Calculated properties

Q: What does DFT-HSE06 give for Mg2PtAg in Cmmm?
A: The lowest optical phonon at the zone centre (negative if imaginary) is 23.10 cm⁻¹.

Task: estimate the PET-OMAD-S (machine-learned potential) result for monoclinic barium strontium molybdenum oxide (BaSrMo2O8) in Pm, No. 6.
Answer: transverse speed of sound in a polycrystal 1.811 km/s and elastic Debye temperature 239.4 K

Q: What does PET-OMAD-S (machine-learned potential) give for AgAlS2 in P3m1 (-1% biaxial strain in the (10-10) plane) (remark: without LO-TO splitting)?
A: The highest zone-center phonon is 448 cm⁻¹.

Task: estimate the optPBE-vdW result for Mo2PtNi in Pmm2.
Answer: density of states within about 0.2 eV of the Fermi level 0.848 states/eV per atom and mean Fermi velocity 3.260 10⁵ m/s

Q: What does DFT-PBEsol give for rhombohedral Ga3In2NAs4 in R3m, No. 160 (biaxial ε∥ = +2%, (0001) plane) (remark: without LO-TO splitting)?
A: The highest zone-center phonon is 563 cm⁻¹.

Task: estimate the PBEsol0 result for triclinic AlPS3Se in P1, No. 1 (+1.6% equibiaxial strain in (001), other strain components zero).
Answer: computed smallest direct gap 3.934 eV

Q: What does MACE-MPA-0 (machine-learned potential) give for monoclinic Al2In4NAs5 in Pm, No. 6 (in the In4Al2NP5 lattice) (remark: without LO-TO splitting)?
A: The highest zone-center phonon is 508 cm⁻¹.

Q: What does PET-OMAD-S (machine-learned potential) give for tetragonal IrRhPt10 intermetallic in I4/mmm, No. 139?
A: The lowest optical phonon at the zone centre (negative if imaginary) is 51.43 cm⁻¹.

Q: What does DFT-PBEsol give for CsCl-type GaCo (at 9 GPa)?
A: The volume is 11 Å³ per atom.
When GaCo (Pm-3m) at ambient pressure is measured, the volume is 11.98 Å³/atom (diffraction).

Task: estimate the DFT-r2SCAN result for rhombohedral Ti2Si5C7 in R3m, No. 160.
Answer: volume 11 Å³ per atom

Task: estimate the SevenNet-l3i5 (machine-learned potential) result for SiSe2 in P6322 (remark: without LO-TO splitting).
Answer: highest zone-center phonon 416 cm⁻¹
Experiment gives SiSe2 (bulk chain structure of edge-sharing tetrahedra, Ibam) a highest zone-centre phonon of 515 cm⁻¹ (Raman).

Task: estimate the DFT-r2SCAN result for GeS2 in Pna21 (on the lattice of SiS2).
Answer: mean distance to the nearest neighbour 2.208 Å and mean distance from the Ge site to its 4 nearest neighbours 2.215 Å

Q: What does DFT-r2SCAN give for tetragonal VIr2Zn intermetallic in P4/mmm, No. 123 (biaxial ε∥ = -2%, (001) plane) (remark: without LO-TO splitting)?
A: The highest zone-center phonon is 291 cm⁻¹.

Q: What does rev-vdW-DF2 give for ScHf3Zr in Cm?
A: The density of states within about 0.4 eV of the Fermi level is 1.384 states/eV per atom and the energy of mixing from ScZr4 and ScHf4 in the I4/m structure is -14.24 meV/atom.

Q: What does DFT-HSE06 give for MgAg2Se4 in I41/a (remark: doubtful: the average over energy may be far from the value at the Fermi level itself, and can even change the other way)?
A: The density of states within about 0.4 eV of the Fermi level is 0.193 states/eV per atom.

Q: What does HSE12s give for cubic barium strontium iron oxide (BaSrFe2O6) in Fm-3m, No. 225?
A: The lowest optical phonon at the zone centre (negative if imaginary) is 134.3 cm⁻¹.